Computed values

compound & space group & case & lab value & functional & remark & result \\
\hline
ordered TiSe0.5S0.5 & P-6m2 & - & - & DFT (PBE) & - & minimum optical phonon frequency ω_min at the Γ point (imaginary modes negative) 193.7 cm^-1 \\
ordered In0.75Ga0.25As & R3m & +1.6% biaxial strain in the (0001) plane & - & DFT (PBEsol) & - & minimum optical phonon frequency ω_min at the Γ point (imaginary modes negative) 35.69 cm^-1 \\
ordered Si0.5Ge0.5 & Pmma & +1.8% shear strain between [010] and [100] & - & DFT (PBEsol) & - & minimum optical phonon frequency ω_min at the Γ point (imaginary modes negative) 92.47 cm^-1 \\
CaGeCO & R3m & - & - & SevenNet-0 (machine-learned potential) & doubtful: it relaxed to a cell whose proportions differ from the given one's by over 8% & minimum optical phonon frequency ω_min at the Γ point (imaginary modes negative) -167.8 cm^-1 \\
ordered In0.5Ga0.5P0.5As0.5 & P-4m2 & +1.5% biaxial strain in the (001) plane & - & DFT (PBEsol) & - & minimum optical phonon frequency ω_min at the Γ point (imaginary modes negative) 49.93 cm^-1 \\
Cd2Zn2S3Se & P3m1 & -3% biaxial strain in the (0001) plane & - & Stillinger-Weber (force field) & - & minimum optical phonon frequency ω_min at the Γ point (imaginary modes negative) 56.31 cm^-1 \\
BiMg2Cl & R3m & - & - & PBE+D3(BJ) & - & minimum optical phonon frequency ω_min at the Γ point (imaginary modes negative) 75.01 cm^-1 \\
R8 Si & R-3 & +1% biaxial strain in the (0001) plane & - & spline MEAM (force field) & doubtful: this method may have relaxed the cell to another structure than the given one & minimum optical phonon frequency ω_min at the Γ point (imaginary modes negative) 190.2 cm^-1 \\
rock salt HfN & Fm-3m & +0.75% biaxial strain in the (001) plane & - & DFT (PBE) & - & minimum optical phonon frequency ω_min at the Γ point (imaginary modes negative) 457.7 cm^-1 \\
Ni8PtRu3 & C2/m & - & - & MACE-MPA-0 (machine-learned potential) & - & minimum optical phonon frequency ω_min at the Γ point (imaginary modes negative) 82.21 cm^-1 \\
CdBrI & - & sheet, +0.8% biaxial strain in its plane & - & DFT (PBE) & - & minimum optical phonon frequency ω_min at the Γ point (imaginary modes negative) 54.37 cm^-1 \\
ordered Ga0.75Al0.25As & P3m1 & +3.6% uniaxial strain along [0001], other dimensions held & - & DFT (PBEsol) & - & minimum optical phonon frequency ω_min at the Γ point (imaginary modes negative) 48.94 cm^-1 \\
cubic double perovskite MoZnSr2O6 & - & at 2.5 GPa & - & DFT (PBE) & - & minimum optical phonon frequency ω_min at the Γ point (imaginary modes negative) -142.3 cm^-1 \\
SnHf3O8 & P-43m & - & - & DFT (PBEsol) & - & minimum optical phonon frequency ω_min at the Γ point (imaginary modes negative) 113.1 cm^-1; average ε∞ 5.205; orientationally averaged refractive index in the long-wavelength limit 2.281; Δn (ne − no) 0.000 \\
ordered Cd0.5Zn0.5S0.5Se0.5 & R3m & - & - & DFT (PBE) & - & minimum optical phonon frequency ω_min at the Γ point (imaginary modes negative) 47.64 cm^-1 \\
AgNiAu2 & F-43m & - & - & EAM (force field) & - & minimum optical phonon frequency ω_min at the Γ point (imaginary modes negative) 103.7 cm^-1 \\
Al2Mo & I4_1/amd & - & - & PET-OMAD-S (machine-learned potential) & - & minimum optical phonon frequency ω_min at the Γ point (imaginary modes negative) 105.2 cm^-1 \\
ZnLaPt2 & P4/mmm & - & - & PET-OMAD-S (machine-learned potential) & - & minimum optical phonon frequency ω_min at the Γ point (imaginary modes negative) 59.45 cm^-1 \\
L12 InLa3 & - & +1% biaxial strain in the (110) plane & - & DFT (PBE) & - & minimum optical phonon frequency ω_min at the Γ point (imaginary modes negative) 39.77 cm^-1 \\
TiSrO3 & Imma & -2.4% biaxial strain in the (001) plane & unstrained TiSrO3 (Pm-3m): refractive index 2.41 (visible light); unstrained TiSrO3 (cubic perovskite, Pm-3m): electronic permittivity 5.1 (single crystal, ellipsometry) & DFT (PBE) & - & minimum optical phonon frequency ω_min at the Γ point (imaginary modes negative) -117.9 cm^-1; average ε∞ 6.322; orientationally averaged refractive index in the long-wavelength limit 2.514 \\
NiV2 & Fm-3m & - & - & MEAM (force field) & - & minimum optical phonon frequency ω_min at the Γ point (imaginary modes negative) 213.1 cm^-1 \\
As2S3 & - & sheet, +2% uniaxial strain in its plane, at right angles to a shortest lattice vector & - & DFT (PBEsol) & - & minimum optical phonon frequency ω_min at the Γ point (imaginary modes negative) 36.20 cm^-1 \\
2H-InAs & - & - & - & DFT (PBEsol) & - & minimum optical phonon frequency ω_min at the Γ point (imaginary modes negative) 38.35 cm^-1 \\
InGaN2 & P3m1 & - & - & PET-OMat-S (machine-learned potential) & - & minimum optical phonon frequency ω_min at the Γ point (imaginary modes negative) 111.3 cm^-1 \\